With HSE06@PBE, we obtain for the (0001) surface of AlGaO3 (R-3) (17.7 Å film) a calculated energy gap of 5.60 eV. Experiment gives AlGaO3 (alloy, R-3c) a band gap of 6.45 eV (film, XPS energy-loss onset).

With PBEsol+D3(BJ), we obtain for a 2D sheet of rhombohedral ordered InTe0.5Se0.5 (R3m, rhombohedral) (1 layer) a calculated energy gap of 1.10 eV.

Calculations on monoclinic ordered In0.75Al0.25N (Pm, monoclinic) with LAK yield a calculated energy gap of 0.93 eV.

With DFT-PBEsol, we obtain for the (11-20) surface of InScN2 (P3m1) (3.5 Å film) a calculated energy gap of 1.57 eV.